Simulation summary

In2TlAl2Sb5 [Imm2] was studied in r2SCAN50, where its calculated lowest direct band-gap energy E_dir equals 2.233 eV. Within HISS, LaIBr2 [Cmc21] is found to have a calculated lowest direct band-gap energy E_dir of 4.071 eV. SrTe (strontium telluride) [#194] was studied in optB88-vdW, where its calculated lowest direct band-gap energy E_dir equals 2.198 eV. In the lab, SrTe (Fm-3m) shows a smallest direct gap of 3.6 eV (optical spectroscopy). BiGaF6 [#148] (+1% biaxial strain in the (11-20) plane) was studied in PBE0+SOC, where its calculated lowest direct band-gap energy E_dir equals 6.735 eV. Within r²SCAN, cubic magnesium peroxide (-2% biaxial strain in the (001) plane) is found to have a calculated lowest direct band-gap energy E_dir of 4.754 eV. As measured, MgO2 (Pa-3) has an optical gap of 4.41 eV (nanostructure, UV-Vis absorption). O1-NiO2 [P-3m1] (+4.5% shear strain between [11-20] and [0001]) was studied in LDA (remark: doubtful: it relaxed to a cell whose proportions differ from the given one's by over 8%), where its calculated lowest direct band-gap energy E_dir equals 0.954 eV. Within r2SCAN+D4, MgCd2S3 [#164] (-1.5% biaxial strain in the (0001) plane) is found to have a calculated lowest direct band-gap energy E_dir of 1.978 eV. Within r2SCAN+D3(BJ)-ATM, Sr3Ti2ZrO9 [#164] (-1.2% biaxial strain in the (0001) plane) is found to have a calculated lowest direct band-gap energy E_dir of 2.888 eV. Within DD-r2SCANH, Li4Sr3SnPbN6 [#8] is found to have a calculated lowest direct band-gap energy E_dir of 2.459 eV. CsRbNaAlH6 [#216] (-0.5% biaxial strain in the (001) plane) was studied in r²SCAN, where its calculated lowest direct band-gap energy E_dir equals 3.195 eV. Within HSE, YBiO2F2 [P-4m2] is found to have a calculated lowest direct band-gap energy E_dir of 4.428 eV and a median ħω of optical transitions of 8.462 eV. Cs2SrPb2Se4 [#12] (-1.5% biaxial strain in the (001) plane, other dimensions held) was studied in DD-RSH-CAM, where its calculated lowest direct band-gap energy E_dir equals 2.102 eV.